Computed values

β-N2SZr2, +1.5% shear, axes [1-100] and [11-20]
functional: r²SCAN
hole effective mass (harmonic mean over directions): 0.480 m_0
E_strain: 0.672 meV per atom
shear stress τ: 0.988 GPa

CdMnO5Si [C2/c, #15]
functional: PBE+U
atomic volume: 11.4 Å³/atom

alpha-LiFeO2-type InLiO2, (001) in-plane biaxial strain of +1.5%
functional: HSE06@PBE
calculated band gap: 3.34 eV
measured: InLiO2 (I41/amd): optical gap = 4.0 eV (from a Tauc plot, at an unstated temperature, by diffuse reflectance, on a powder)

SnGe2 [P3m1]
functional: GGA-PBE
formation energy: 0.04 eV/atom

Bi4CaRe2Sr [P4mm, #99]
functional: rSCAN
remark: doubtful: it includes the strain energy of another functional's geometry
formation energy: 0.05 eV/atom

Al2Li3Pd3 [Pmm2, #25]
functional: GGA-PBE
ρ: 5.695 g/cm3
average nearest-neighbor distance ⟨dNN⟩: 2.641 Å
a-axis lattice constant: 4.257 Å
length of lattice vector b: 5.656 Å
lattice parameter c: 4.772 Å
avg. NN distance at the Li site (12 neighbors): 2.736 Å

Y4Pd4AlBi [P4/m]
functional: MACE-MPA-0 (machine-learned potential)
formation energy: -0.87 eV/atom

HfNbSe4, sheet
functional: r²SCAN
average DOS within approximately ±0.2 eV of the Fermi level: 0.370 states/eV per atom

Heusler Ag2InSc
functional: rVV10
average DOS within approximately ±0.2 eV of the Fermi level: 0.418 states/eV per atom
avg. Fermi velocity vF: 6.037 10⁵ m/s

t-O2Zr, +3% [001] uniaxial strain, lateral dimensions fixed
functional: rigid-ion Morse (force field)
remark: doubtful: this method may have relaxed the cell to another structure than the given one
E_strain: 19.77 meV per atom
uniaxial stress (tension positive): 18.72 GPa

FeO4Ti [C222, #21]
functional: GGA-PBEsol
atomic volume: 10.8 Å³/atom

BNi4Y [P6/mmm, #191], +3.6% biaxial strain parallel to (10-10), zero out-of-plane strain
functional: PET-OMAD-S (machine-learned potential)
E_strain: 34.58 meV per atom
mean in-plane stress σ∥ (positive = tensile): 11.79 GPa

Ni [Fm-3m]
functional: GGA-PBE
remark: doubtful: it includes the strain energy of another functional's geometry
total energy with respect to the body-centered cubic phase: -101.9 meV per atom

CoGe2Si6W3 [C2/m, #12]
functional: GGA-PBE
atomic volume: 13.7 Å³/atom

Co2FeMn [P4/mmm, #123]
functional: GGA-PBE
average DOS within approximately ±0.2 eV of the Fermi level: 0.543 states/eV per atom
avg. Fermi velocity vF: 2.933 10⁵ m/s
spin polarization P close to the Fermi level: 61.03 %
maximum site-projected spin moment: 3.052 Bohr magnetons

CrLaO6Te [P-31c, #163], +2.25% uniaxial strain parallel to [11-20]
functional: r²SCAN
net spin moment: 0.33 μB/atom

CoIr3Sb4Zr4 [P-43m, #215], constrained to the Ti4CoIr3Sb4 lattice
functional: GGA-PBEsol
min. optical phonon freq. at Γ (imag. as negative): 117.6 cm-1
average ε∞: 15.76
directionally averaged long-wavelength refractive index: 3.969
birefringence n∥ − n⊥ relative to the optic axis: 0.000

BiInN4Sc2 [P4/mmm, #123]
functional: GGA-PBEsol
calculated band gap: 0.00 eV

CsCl-type AuLi [Pm-3m, #221]
functional: AM05
atomic volume: 14.4 Å³/atom

AlBGaN3 [Cm, #8], under an applied pressure of 16 GPa
functional: r2SCAN+D3(BJ)
maximum distance from N to its first-shell neighbors: 1.827 Å
relative change in volume ΔV/V0: -7.334 %

Al2Pb [I4/mmm, #139]
functional: PET-OMAD-S (machine-learned potential)
remark: doubtful: it relaxed to a cell whose proportions differ from the given one's by over 8%
formation energy: 0.22 eV/atom

O6Sn2TiZr [R3m, #160]
functional: r²SCAN
remark: doubtful
electron effective mass m*: 1.44 m_0

CoPd [P-6m2, #187]
functional: PBE+D2
atomic volume: 12.8 Å³/atom

CuAu-ordered GaP0.5As0.5, +2% biaxial strain parallel to (100), zero out-of-plane strain
functional: DFT-LDA
E_strain: 10.03 meV per atom
mean in-plane stress σ∥ (positive = tensile): 3.678 GPa